DFT results

compound & space group & system & functional & remark & result & expt. \\
\hline
In$_2$AgAu$_3$Sn$_3$ & P3m1 & - & hybrid DFT (HSE06) & - & heat of formation -0.2 eV atom⁻¹ & - \\
Ga$_3$AlAsBi$_3$ & Pmm2 & - & hybrid DFT (HSE06) & - & heat of formation -0.1 eV atom⁻¹ & - \\
Cu1 F6 In1 Rb1 & P312 & - & hybrid DFT (HSE06) & - & maximum spin magnetic moment on a single atom 0.844 μB & - \\
HfRu$_3$C & Pm-3m & -0.8% biaxial strain in the (110) plane & DFT (PBEsol) & - & volume per atom 13 Å³/atom & - \\
Rh3Cu2 & R-3m & - & optPBE-vdW & - & heat of formation 0.0 eV atom⁻¹ & - \\
Na3AuTe2 & I4132 & +3.6% uniaxial strain along [111] & DFT (PBEsol) & - & volume per atom 30 Å³/atom & - \\
NbFeIrNi & Pmmm & - & PET-OMat-S (machine-learned potential) & - & B$_0$ 199 GPa & - \\
Cs$_2$Mg$_2$Zn$_6$As$_3$P$_3$ & C2 & C2 order with 73% unlike pairs & hybrid DFT (HSE06) & - & volume per atom 24 Å³/atom & - \\
CuAl & Pm-3m & on the lattice of NiAl & DFT (r2SCAN) & doubtful & stiffness matrix element C11 203.8 GPa; Poisson's ratio (Hill) 0.419 & - \\
Sc$_3$InN$_4$ & C2/c & - & hybrid DFT (HSE06) & - & computed energy band gap 2.1 eV & - \\
YSc2AlN4 & Cm & - & DFT (r2SCAN) & - & volume per atom 12 Å³/atom & - \\
LaRuPtSi2 & P4/nmm & - & DFT (PBEsol) & - & lowest zone-center optical phonon frequency (negative if imaginary) 80.61 cm-1 & - \\
InAl$_4$PSb$_4$ & I-4 & - & PBEsol+SOC & - & computed energy band gap 1.0 eV & - \\
TlSbTe2 & R-3m & at 1.5 GPa & SCAN0 & - & computed energy band gap 0.7 eV & - \\
TaCoS$_5$ & Cmcm & - & rVV10 & - & lowest zone-center optical phonon frequency (negative if imaginary) 32.11 cm-1 & - \\
LuAg$_2$ & P6/mmm & on the lattice of LuIn2 & DFT (LDA) & - & N(E) within ~0.2 eV of E$_F$ 0.748 states/eV per atom; mean Fermi speed 5.308 10⁵ m/s & - \\
TlSbF6 & R-3 & - & DFT (r2SCAN) & - & CBM effective mass 1.00 m_0 & - \\
MgMn$_2$Zn$_3$S$_2$Se$_4$ & Cm & on the lattice of MgZn3Cd2S2Se4 & DFT (PBEsol) & - & CBM effective mass 0.11 m_0 & - \\
PbS & Amm2 & - & B1WC & - & volume per atom 29 Å³/atom & PbS (Fm-3m): volume = 25.98 Å³/atom (200 K, diffraction) \\
TlSe-type InGaSe$_2$ & - & +1.6% uniaxial strain along [110] & DFT (r2SCAN) & - & mean strain normal to the load axis -0.390 % & - \\
FeMnO$_3$ & P2$_1$/m & at 8 GPa & DFT (LDA) & - & N(E) within ~0.2 eV of E$_F$ 0.489 states/eV per atom; spin polarisation of the electronic states near the Fermi level -59.32 %; maximum spin magnetic moment on a single atom 3.623 μB & - \\
W2FeB2 & P4/mbm & - & DFT (PBEsol) & - & magnetic moment per atom 0.3 μB/atom & - \\
LiO & Fm-3m & - & MS2 & - & computed energy band gap 0.0 eV & LiO (P63/mmc): optical gap = 3.0 eV (powder, 295 K, UV/Vis diffuse reflectance) \\
Ti$_2$Nb$_2$CrN$_5$ & R3m & - & PBEsol+DMFT & - & largest persistent d-electron local moment in the paramagnet 2.266 μB; largest instantaneous d-electron local moment 2.659 μB & - \\
AuAsS$_4$ & C2/c & - & DFT (LDA) & - & CBM effective mass 0.87 m_0 & - \\
Ti$_4$Ru & I4/m & - & DFT (PBEsol) & - & volume per atom 15 Å³/atom & - \\
Sn5Ge10C & P3m1 & - & MACE-MPA-0 (machine-learned potential) & without LO-TO splitting & highest optical phonon frequency at Γ 478 cm-1 & - \\
Cr$_8$Co & I4/mmm & +3% biaxial strain in the (001) plane & DFT (PBEsol) & - & N(E) within ~0.2 eV of E$_F$ 1.013 states/eV per atom; spin polarisation of the electronic states near the Fermi level 14.27 %; maximum spin magnetic moment on a single atom 1.354 μB; energy relative to the unstrained structure 29.84 meV per atom; average in-plane normal stress (+ tensile, − compressive) 13.96 GPa & - \\
CsAgPtF$_6$ & P312 & - & DFT (PBEsol) & - & B$_0$ 24 GPa & - \\
C14 TaCo$_2$ & P6$_3$/mmc & +1.2% biaxial strain in the (10-10) plane & EAM (force field) & - & energy relative to the unstrained structure 3.309 meV per atom; average in-plane normal stress (+ tensile, − compressive) 3.342 GPa & - \\
Ba2Tl2O5 & Ima2 & - & MACE-MPA-0 (machine-learned potential) & without LO-TO splitting & highest optical phonon frequency at Γ 494 cm-1 & - \\
LaAgAuGa$_2$ & P4/nmm & - & DFT (r2SCAN) & - & N(E) within ~0.2 eV of E$_F$ 0.531 states/eV per atom & - \\